DFT results

rVV10 predicts that Al on the Ge site (Al(Ge)) in Sc2Ge2Te5 (space group P-3m1) (substitution level 1/8) has a lattice constant a of 4.222 Å, a lattice constant c of 17.26 Å, a mean distance from the doped site to its 6 nearest neighbours of 2.977 Å and a change in volume per atom of -0.506 %. GGA-PBEsol gives Hf on the Ti site (Hf(Ti)) in a sheet of TiCdCl6 (substitution level 1/4) a lattice constant a of 6.458 Å, a height between the outermost atoms of 2.885 Å, a mean distance from the doped site to its 6 nearest neighbours of 2.454 Å and a change in area per atom of 0.866 %. GGA-PBEsol gives Cd on the In site (Cd(In)) (site 2 of 4) in Ga2In4P3Sb3 (space group Pmm2) (doped with 25% cadmium) a lattice constant a of 4.094 Å, a lattice constant b of 4.231 Å, a lattice constant c of 18.96 Å, a mean distance from the doped site to its 4 nearest neighbours of 2.776 Å and a change in volume per atom of -1.630 %. GGA-PBEsol predicts that Br substituting for Se (next to 1 Cd and 3 Zn) in CdZnSe2 (space group P63mc) (under -1.5% of biaxial strain in the (0001) plane (on the ordered crystal's own axes), 1 in 16) has a lattice constant a of 4.068 Å, a lattice constant c of 14.02 Å, a mean distance from the doped site to its 4 nearest neighbours of 2.727 Å and a change in volume per atom of 1.442 %. GGA-PBE predicts that BiSr2Cs5Sb2 (space group I4mm) has a lattice constant a of 6.012 Å, a lattice constant c of 28.09 Å, a density of 4.228 g/cm³, a mean distance to the nearest neighbour of 3.777 Å and a shortest distance between two atoms of 3.417 Å. GGA-PBEsol predicts that Te on the Sb site (Te(Sb)) (next to 2 Al and 2 Ga) in AlGa2AsSb2 (space group Cmc21) (doped with 25% tellurium) has a lattice constant a of 4.268 Å, a lattice constant b of 22.22 Å, a lattice constant c of 6.862 Å, a mean distance from the doped site to its 4 nearest neighbours of 2.739 Å and a change in volume per atom of 1.354 %. GGA-PBEsol gives iron diantimonide (FeSb2) (space group Pnnm) a lattice constant a of 5.774 Å, a lattice constant b of 6.429 Å and a lattice constant c of 3.119 Å. In the lab, FeSb2 (Pnnm) shows a = 5.833, b = 6.538, c = 3.197 Å (diffraction, on the paper's own axes). GGA-PBE predicts that a (100)-oriented slab of In3PAsSb (thickness ≈ 9 Å, indexed as {100} in the underlying tetragonal cell) has a lattice constant a of 4.431 Å, a lattice constant b of 18.75 Å, a mean distance to the nearest neighbour of 2.650 Å and a height between the outermost atoms of 7.299 Å. GGA-PBE predicts that Se substituting for P (site 3 of 5) in In5GaP5Sb (space group P3m1) (20% Se) has a lattice constant a of 4.315 Å, a lattice constant c of 21.18 Å, a mean distance from the doped site to its 4 nearest neighbours of 2.768 Å and a change in volume per atom of 5.192 %. r²SCAN predicts that Zn on the Al site (Zn(Al)) (next to 4 P) in Al2In2P3As (space group Pmm2) (substitution level 1/8) has a lattice constant a of 4.054 Å, a lattice constant b of 8.079 Å, a lattice constant c of 5.748 Å, a mean distance from the doped site to its 4 nearest neighbours of 2.400 Å and a change in volume per atom of -0.137 %. r²SCAN gives K at the Rb position in C15 RbBi$_2$ (1 in 8) a lattice constant a of 9.612 Å, a mean distance from the doped site to its 16 nearest neighbours of 4.012 Å and a change in volume per atom of -0.391 %. DFT-LDA predicts that In on the Si site (In(Si)) (6-fold site) in GeSi2N4 (space group R3m) (substitution level 1/8) has a lattice constant a of 5.642 Å, a lattice constant c of 13.86 Å, a mean distance from the doped site to its 6 nearest neighbours of 2.098 Å and a change in volume per atom of 4.643 %.